Calculated properties

SCAN predicts that Heusler TaNi2Al has a volume per atom of 12.9 Å^3/atom. rigid-ion Morse (force field) predicts that Sr2ZrTiO6 (C2/m) (under biaxial strain of -0.8% in the (001) plane) has a volume per atom of 13.0 Å^3/atom. r²SCAN gives RbCsBr2 (R-3m) a volume per atom of 45.1 Å^3/atom. AM05 predicts that hcp Mg (-3.6% uniaxial strain parallel to [11-20]) has a volume per atom of 22.2 Å^3/atom. In the lab, unstrained Mg (P63/mmc) shows a volume of 23.79 Å³/atom (diffraction). HISS predicts that CaPdCu4 (F-43m) has a volume per atom of 15.0 Å^3/atom. N12 gives K2PtS2 (Cmc21) a volume per atom of 24.5 Å^3/atom. Experimentally, K2PtS2 (Immm) has a volume of 23.82 Å³/atom (diffraction). PBEsol predicts that SrClBr (R-3m) (+0.5% biaxial strain in the (11-20) plane) has a volume per atom of 30.2 Å^3/atom. SCAN+rVV10 gives CdGe2Cl6 (C2/m) a volume per atom of 24.8 Å^3/atom.